First-principles data

compound & space group & system & lab value & method & remark & result \\
\hline
monoclinic Ba$_4$SbBr$_5$ (110) & No. 12 & 4.7 Å slab & - & LDA & - & calculated band gap 0.72 eV \\
tetragonal BiBa$_4$Se$_2$ & No. 141 & S on the Se site, 1 out of 8 & - & r²SCAN & - & ΔE$_{sub}$ -0.07 eV \\
tetragonal TiZn$_2$O$_4$ & - & - & TiZn2O4 (cubic inverse spinel, Fd-3m): optical gap = 3.44 eV (direct Tauc plot, phase assigned within multiphase powder, diffuse reflectance Tauc plot) & PBEsol+U+SOC & - & calculated width of the largest electronic gap close to E$_F$ 3.042 eV; calculated HOMO-LUMO energy gap ΔE$_{HL}$ 3.042 eV \\
trigonal MnCsO$_6$At & No. 149 & neutral Li at an interstitial site, cell size N$_{atoms}$ = 27 & - & HSE06 & doubtful & calculated width of the largest electronic gap close to E$_F$ 1.264 eV \\
monoclinic Ge$_3$Se$_4$ (010) & No. 12 & 3.7 Å slab & - & PBEsol+D3(BJ) & doubtful & density of states N(E) averaged over approximately E$_F$ ± 0.2 eV 0.329 states/eV per atom \\
orthorhombic ZnAg$_2$SiS$_4$ & No. 31 & - & - & PET-OMat-S (machine-learned potential) & - & E$_{form}$ -0.50 eV per atom \\
hexagonal WMnN$_2$ & No. 194 & - & - & HSE06 & - & density of states N(E) averaged over approximately E$_F$ ± 0.4 eV 0.108 states/eV per atom; degree of spin polarisation around E$_F$ 14.54 %; largest local magnetic moment (spin contribution) 4.101 μB \\
ThCd2 & P6/mmm & (11-20) surface, 5.0 Å film & - & HSE06 & - & calculated band gap 0.00 eV \\
CuAsO2 & - & neutral O vacancy in a sheet, 32-atom cell & - & r²SCAN & doubtful & electron affinity χ 2.56 eV \\
Ti4Co7Ge6 & Im-3m & Mo substituting for Ti, 1 in 8 & - & GGA-PBEsol & - & density of states N(E) averaged over approximately E$_F$ ± 0.4 eV 0.810 states/eV per atom; degree of spin polarisation around E$_F$ 1.38 %; total magnetization of the cell 1.35 μB; largest local magnetic moment (spin contribution) 0.453 μB \\
Y6PSe3S2 & C2/m & (010) surface, 5.9 Å film & - & PET-OMat-S (machine-learned potential) & - & surface energy σ 0.83 J m-2 \\
tetragonal CrTi$_2$ (101) & No. 139 & 5.8 Å slab & - & GGA-PBEsol & - & work function φ 3.41 eV \\
monoclinic Ga$_2$SeTe$_2$ & No. 8 & Sb on the Te site, 1 out of 14 & - & PET-MAD-S 1.6 (machine-learned potential) & - & ΔE$_{sub}$ 1.07 eV \\
monoclinic Al$_2$In$_3$N$_3$P$_2$ & No. 8 & - & - & r²SCAN & - & a 18.58 angstrom; lattice constant b 3.610 angstrom; cell parameter along the c axis 5.135 angstrom \\
BaMg2PtAu & I4mm & (100) surface, 6.6 Å film & - & GGA-PBEsol & doubtful & density of states N(E) averaged over approximately E$_F$ ± 0.2 eV 0.308 states/eV per atom \\
cubic CoIrGe$_2$ & No. 225 & - & - & PET-OMat-S (machine-learned potential) & - & lowest zone-center optical phonon frequency (negative if imaginary) 126.0 1/cm \\
InAu$_4$Sc$_2$Mg & - & (11-20) surface slab, ~12 Å thick ({110} of the parent cubic lattice), outermost In replaced by Al & - & HSEsol & - & work function φ 4.04 eV \\
W2Se3Te & P2/m & sheet, 2 layers & - & TASK & - & conduction-band effective mass 0.39 m_e \\
stannite CdCu$_2$SiTe$_4$ & No. 121 & Cr on the Cu site, 1 out of 8 & - & GW (G₀W₀@r2SCAN) & - & calculated width of the largest electronic gap close to E$_F$ 0.362 eV; calculated HOMO-LUMO energy gap ΔE$_{HL}$ 0.362 eV \\
trigonal HgCdS$_2$ (11-20) & No. 156 & 10.4 Å slab & - & r²SCAN & - & electron affinity χ 4.38 eV \\
monoclinic HgCsBrICl & No. 11 & - & - & r2SCAN+D4 & - & conduction-band effective mass 0.55 m_e \\
pyrochlore Sn$_2$Nd$_2$O$_7$ & - & - & a = 10.567 Å (powder) & GGA-PBEsol & - & a 10.55 angstrom \\
tetragonal Al$_4$NiIr$_2$Ru (110) & No. 99 & 6.3 Å slab & - & BLYP & doubtful: it includes the strain energy of another functional's geometry & surface energy σ 1.45 J m-2 \\
Zr2PdCu3In2 & P-4m2 & neutral Pd vacancy, 32-atom cell, from the pure elements & - & PET-OMat-S (machine-learned potential) & - & formation enthalpy 1.68 eV \\
orthorhombic Al$_3$Au$_2$RhZrHf$_2$ & No. 38 & neutral H at an interstitial site, 36-site supercell, all Δμ = 0 relative to the elemental phases & - & r²SCAN & - & formation enthalpy 0.12 eV \\
Pu2Pt2In & P4/mbm & (100) surface, 3.8 Å film & - & r²SCAN & not the ground state & density of states N(E) averaged over approximately E$_F$ ± 0.2 eV 1.143 states/eV per atom; degree of spin polarisation around E$_F$ 64.37 %; largest local magnetic moment (spin contribution) 5.358 μB \\
monoclinic NbVO$_4$ (001) & No. 13 & 7.5 Å slab & - & GGA-PBEsol & - & work function φ 4.43 eV \\
Mg3Cd4S4Se3 & P1 & Te substituting for S (next to 1 Cd and 3 Mg), 1 in 8 & - & GGA-PBEsol & - & ΔE$_{sub}$ 1.13 eV \\
monoclinic Si$_2$SSe$_3$ & No. 12 & - & - & BEEF-vdW & doubtful: it includes the strain energy of another functional's geometry & E$_{form}$ -0.51 eV per atom \\
monoclinic BiTl$_2$AsTe$_4$ & No. 10 & neutral O at an interstitial site, cell size N$_{atoms}$ = 32 & - & HISS & - & calculated width of the largest electronic gap close to E$_F$ 0.693 eV; calculated HOMO-LUMO energy gap ΔE$_{HL}$ 0.000 eV \\
ZrV2Te6 & C2/m & - & - & r2SCAN+D3(BJ) & - & density of states N(E) averaged over approximately E$_F$ ± 0.2 eV 0.533 states/eV per atom; degree of spin polarisation around E$_F$ 48.93 %; largest local magnetic moment (spin contribution) 1.818 μB \\
HfZrTaTeSe5 & Cm & - & - & rVV10 & - & density of states N(E) averaged over approximately E$_F$ ± 0.4 eV 0.414 states/eV per atom; E$_{mix}$ (ref. HfZrTaTe$_6$ and HfZrTaSe$_6$, both Cm) 10.85 meV atom⁻¹ \\